When FeNiTi2O6 (R3) (+1% biaxial strain in the (0001) plane) is calculated with PBE, the net spin moment is 0.60 μB per atom. We ran PBE on Al$_2$ZnNi$_2$Fe (Pm) (uniaxially strained by +1% along [001]) and found that its net spin moment is 0.06 μB per atom. We ran PBE on MnNbP2 (P-3m1) and found that its net spin moment is 0.49 μB per atom. We ran LDA on MoFeGa2Ge2 (P-4m2) (-0.8% uniaxial strain along [100]) and found that its net spin moment is 0.34 μB per atom. When AlFe$_3$Ge (Pm-3m) is calculated with LAK, the net spin moment is 1.32 μB per atom. We ran BLYP on L10 FePt (P4/mmm) and found that its net spin moment is 1.61 μB per atom. In experiments on FePt (P4/mmm), the net moment is 1.7 μB/atom. We ran r2SCAN on CoMoTi$_2$ (P4/mmm) (remark: doubtful) and found that its net spin moment is 0.00 μB per atom. We ran WC on SnCr$_2$V (Fm-3m) (remark: doubtful) and found that its net spin moment is 0.73 μB per atom. When LiSnV2F9 (C2/c) is calculated with r2SCAN, the net spin moment is 0.31 μB per atom. When In$_2$Mn$_3$Re$_3$C$_2$ (P4mm) (+1% (110) biaxial strain) is calculated with r2SCAN (remark: not the ground state), the net spin moment is 1.03 μB per atom. We ran r2SCAN on Ni2BiPO6 (Cmcm) and found that its net spin moment is 0.00 μB per atom. We ran revPBE on Mn$_3$CrO$_6$ (R3) and found that its net spin moment is 0.30 μB per atom. We ran PBEsol on VHfP$_2$ (Imm2) and found that its net spin moment is 0.00 μB per atom. We ran PBE on Sr2Mn17C3 (R-3m) and found that its net spin moment is 0.21 μB per atom. We ran PBE on RuHfPb$_2$O$_6$ (Fm-3m) and found that its net spin moment is 0.20 μB per atom. When manganese chromite (F-43m) (-2% (001) biaxial strain) is calculated with r2SCAN, the net spin moment is 0.86 μB per atom. Measurements on MnCr2O4 (Fd-3m) find a saturation moment per atom of 0.1714 μB (net low-temperature moment based on neutron diffraction). We ran LDA on VMoTe$_2$Se$_2$ (P3m1) and found that its net spin moment is 0.11 μB per atom. We ran r2SCAN on PdCo$_3$B$_2$ (Fmm2) (uniaxially strained by +3% along [001]) and found that its net spin moment is 0.72 μB per atom. When LiLaRu2O6 (P4/mmm) is calculated with HSE06 (remark: doubtful), the net spin moment is 0.40 μB per atom. We ran PBE+U on MnRuSr$_3$O$_7$ (I4mm) and found that its net spin moment is 0.47 μB per atom. When CeGd$_3$O$_4$ (Amm2) (10 GPa) is calculated with HSEsol, the net spin moment is 3.24 μB per atom. When Ca4VO6 (R-3c) is calculated with r2SCAN, the net spin moment is 0.00 μB per atom. We ran PBE+U on Mg2CrMn2O8 (Pmn21) and found that its net spin moment is 0.61 μB per atom. We ran PBE on Zn$_2$Co$_6$Mn$_3$Sb (P-3m1) and found that its net spin moment is 1.06 μB per atom.